{"compound": "PdPS", "space_group": "Pbcn", "method": "r2SCAN+rVV10", "minimum optical vibrational frequency [cm-1]": 18, "highest optical phonon frequency for q → 0 including the nonanalytic term [cm-1]": 491}
{"compound": "lithium palladium antimonide (LiPdSb)", "space_group": "Cmcm, orthorhombic", "method": "PBEsol", "square-wire resistivity ρ (w = 8 nm, T = 300 K) [μΩ cm]": 55.4}
{"compound": "K₂SeBr₆", "space_group": "Fm3̄m, cubic", "method": "r2SCAN", "formation energy from the elements [eV/atom]": -1.01}
{"compound": "yttrium iridium germanide (YIrGe)", "space_group": "Pnma, orthorhombic", "method": "r2SCAN", "root mean square Fermi velocity [10⁵ m/s]": 4.02, "plasma frequency anisotropy ω_p,max/ω_p,min": 1.38}
{"compound": "KBiOCl₂", "space_group": "Cmcm, orthorhombic", "method": "r2SCAN", "D_calc [g/cm3]": 2.69, "energy above the convex hull of competing phases [meV per atom]": 363, "cohesive energy of the solid [eV/atom]": 3.10}
{"compound": "RaTeI", "space_group": "Pnma", "method": "HSE06", "theoretical minimum direct band gap [eV]": 1.86}
{"compound": "cesium zinc bromide (Cs₂ZnBr₄)", "space_group": "Pnma, orthorhombic", "method": "r2SCAN+rVV10", "volume [Å3/atom]": 36.9, "observed": "volume 38.24 Å³/atom (diffraction)"}
{"compound": "NbMoH4", "space_group": "P4/mmm", "method": "r2SCAN", "intrinsic resistivity at 300 K [μΩ cm]": 19.4}
{"compound": "calcium palladium phosphide (CaPdP)", "space_group": "P6̄m2, hexagonal", "system": "wavelength: 633, thickness: 10", "method": "r2SCAN, from the optical spectrum", "ħω_p (Drude) [eV]": 5.35}
{"compound": "barium strontium tantalum oxide (Ba₃SrTa₂O₉)", "space_group": "P3̄m1, trigonal", "method": "r2SCAN+rVV10", "net magnetization [μ_B/atom]": 0.00}
{"compound": "potassium niobium molybdenum oxide (KNbMoO₆)", "space_group": "P1, triclinic", "method": "r2SCAN with independent particles and HSE06's gap, at long wavelengths", "long-wavelength birefringence in the independent-particle approximation": 0.137, "index of refraction n(λ → ∞) at the independent-particle level": 2.22}
{"compound": "lead phosphide (PbP)", "space_group": "R3m, rhombohedral", "method": "r2SCAN", "volume [Å3/atom]": 29.9}
{"compound": "PdSbAs", "space_group": "P2₁3, cubic", "method": "r2SCAN+rVV10", "net magnetization [μ_B/atom]": 0.00}
{"compound": "Ga₂SnSiS₆", "space_group": "P1, triclinic", "method": "HSE06", "theoretical band-gap energy [eV]": 3.35}
{"compound": "nickel phosphide (Ni₁₁P₅)", "space_group": "P1, triclinic", "method": "r2SCAN", "net magnetization [μ_B/atom]": 0.00}
{"compound": "Hf3Ru3GeAs2", "space_group": "P-62m", "method": "PBEsol", "D_calc [g/cm3]": 12.37, "electronic density of states at the Fermi level N(E_F) [per eV per atom]": 0.51}